DFT results

ZnSbAs₂ (Cm, No. 8)
functional: DFT (PBEsol)
volume: 22 Å³ per atom

NbZr₅N₆ (P4/mmm, No. 123)
functional: DFT (PBEsol)
volume: 12 Å³ per atom

TaMo3Au2 (Amm2)
functional: DFT (PBEsol)
volume: 16 Å³ per atom

Mg₄ZnS₃Se₂ (R3m, No. 160), (0001)-plane biaxial strain: -1%
functional: LDA+U
volume: 22 Å³ per atom

2H-SiC (P63mc), +1.5% biaxial strain in the (11-20) plane
functional: PET-OMAD-S (machine-learned potential)
volume: 11 Å³ per atom
experimental value: unstrained SiC (P63mc): volume = 10.34 Å³/atom (diffraction)

YPdP (P6₃/mmc, No. 194), (0001)-plane biaxial strain: +2%
functional: r2SCAN meta-GGA
volume: 19 Å³ per atom

ZnGaAlS2O2 (C2)
functional: B1WC
volume: 16 Å³ per atom

Si₃GeC₆ (Cm, No. 8)
functional: HSE06 hybrid DFT
volume: 10 Å³ per atom

Sc₂GaAlN₄ (C2/m, No. 12)
functional: r²SCAN+rVV10
volume: 10 Å³ per atom

strontium carbonate (R3m, No. 160), under uniaxial strain of +1% in the [11̄00] direction
functional: r²SCAN+D3(BJ)-ATM
volume: 13 Å³ per atom
experimental value: unstrained SrCO3 (Pnma): volume = 12.76 Å³/atom (diffraction)

Y₄S₄TeSe (C2/m, No. 12)
functional: r²SCANh+SOC
volume: 29 Å³ per atom

Pb₃CdTe₄ (Pmmm, No. 47), (001)-plane biaxial strain: +1%
functional: HISS+SOC
volume: 33 Å³ per atom

CsKPdI2Cl2 (P2/m)
functional: SevenNet-l3i5 (machine-learned potential)
volume: 40 Å³ per atom

CuAl₄ (R3̄m, No. 166)
functional: r²SCAN+rVV10
volume: 15 Å³ per atom

CuPt₄ (I4/m, No. 87)
functional: HSE06 hybrid DFT
volume: 15 Å³ per atom

ZnAlBTe4 (I-4)
functional: OFR2
volume: 28 Å³ per atom

CuAl₂Si (P6₃/mmc, No. 194)
functional: DFT (PBEsol)
volume: 15 Å³ per atom

MgCd₂HgSe₄ (I4̄2m, No. 121), (001)-plane biaxial strain: -1.2%
functional: r2SCAN meta-GGA
volume: 28 Å³ per atom

YRuGe₃ (I4mm, No. 107)
functional: DFT-LDA
volume: 18 Å³ per atom

Na2TaNb5O16 (P1)
functional: r2SCAN meta-GGA
volume: 12 Å³ per atom

Pb2STe (R-3m)
functional: r²SCAN+rVV10
volume: 30 Å³ per atom

chalcopyrite zinc germanium diarsenide (I4̄2d, No. 122), under uniaxial strain of -1% in the [100] direction
functional: PBEsol+D3(BJ)
volume: 22 Å³ per atom
experimental value: unstrained ZnGeAs2 (I-42d): volume = 22.40 Å³/atom (diffraction)

ZnSc₂O (R3m, No. 160)
functional: r2SCAN meta-GGA
volume: 15 Å³ per atom

BaPdZn₂ (R3̄m, No. 166)
functional: DFT (PBEsol)
volume: 23 Å³ per atom

Ir₂B₃ (P6₃/mmc, No. 194)
functional: DFT-LDA
volume: 10 Å³ per atom

HfPtCuIn (F4̄3m, No. 216)
functional: r2SCAN meta-GGA
volume: 17 Å³ per atom

Cd₂ZnSeTeS (Cc, No. 9)
functional: PBEsol+D3(BJ)
volume: 26 Å³ per atom

Pb₃ZrTi₂O₉ (P4mm, No. 99)
functional: r2SCAN meta-GGA
volume: 13 Å³ per atom

SrPtGe₃ (I4mm, No. 107), pressurized to 5 GPa
functional: r²SCAN+rVV10
volume: 19 Å³ per atom

CsKNa₂Te₂ (P3̄m1, No. 164)
functional: TM
volume: 37 Å³ per atom

CsAg₂Cl₃ (Immm, No. 71)
functional: SevenNet-l3i5 (machine-learned potential)
volume: 29 Å³ per atom

nickelous oxide (R3̄m, No. 166), under uniaxial strain of -2% in the [11̄00] direction
functional: HSE06 hybrid DFT
volume: 9 Å³ per atom
experimental value: unstrained NiO (Fm-3m): volume = 9.08 Å³/atom (diffraction)